| crystal | space group | case | functional | result | lab value |
|---|---|---|---|---|---|
| H3GaNF3 | Aem2 | - | DFT (r2SCAN) | atomic volume 8.9 A^3/atom | volume = 9.14 Å³/atom (diffraction) |
| monoclinic Pd2Au8Ag | C2/m | (001) slab, 12.3 Å thick film | EAM (force field) | specific surface energy 1.40 J/m2 | - |
| SrAu2Zn2 | I4/mmm | - | SevenNet-0 (machine-learned potential) | E_f -0.55 eV atom⁻¹ | - |
| orthorhombic In3AsSb2 | Cmc21 | (010) slab, 9.3 Å thick film | OFR2 | workfunction 4.24 eV | - |